Simulation summary

When SrMgNH [R3m] is calculated with PET-OMAD-S (machine-learned potential), the average volume per atom is 14.7 Å^3/atom.

When calcite CaCO₃ (+0.75% biaxial strain in the (10-10) plane) is calculated with PET-MAD-S 1.6 (machine-learned potential), the average volume per atom is 12.4 Å^3/atom. When unstrained CaCO3 (R-3c) is measured, the volume is 12.22 Å³/atom (diffraction).

We ran SCAN on AgHS [Aem2] (-0.75% biaxial strain in the (100) plane) and found that its calculated bandgap energy is 2.23 eV.

We ran r2SCAN meta-GGA on Ru4NiRh3P4 [P-43m] and found that its average volume per atom is 13.7 Å^3/atom.

We ran PBEsol+DMFT on Mn₂GaSi [Cmmm, #65] and found that its highest long-lived on-site d-electron moment in the paramagnetic (PM) phase is 1.803 Bohr magnetons and its largest equal-time local magnetic moment of any d shell is 2.494 Bohr magnetons.

When InGa₂S₂ [R3m, #160] is calculated with DFT (PBEsol), the D_calc is 5.274 g/cm3, the average nearest-neighbor distance is 2.617 angstrom, the lattice parameter along the a axis is 3.744 angstrom, the c-axis lattice parameter is 24.78 angstrom and the mean S-site bond distance (CN = 6) is 2.671 angstrom.

We ran r2SCAN+rVV10 on TiRh7 [Fm-3m] and found that its ΔH_f is -0.36 eV/atom.

We ran MACE-MPA-0 (machine-learned potential) on Ca₅Ga [P4/mmm, #123] (remark: without LO-TO splitting) and found that its highest optical phonon frequency at Γ is 159 1/cm.

When HfSn₃O₈ [C2/m, #12] is calculated with DFT (PBEsol), the average volume per atom is 12.3 Å^3/atom.

We ran PET-OMat-S (machine-learned potential) on Pb₃Zn₂S₂Se₃ [R3m, #160] and found that its average volume per atom is 25.6 Å^3/atom.

When NaMg2GaO4 [I-42m] is calculated with r2SCAN meta-GGA, the electron effective mass m* is 0.36 m_e.

When Pb5S2Se2Te [R3m] (-2% uniaxial strain along [0001]) is calculated with HSE06 hybrid DFT, the average volume per atom is 29.0 Å^3/atom.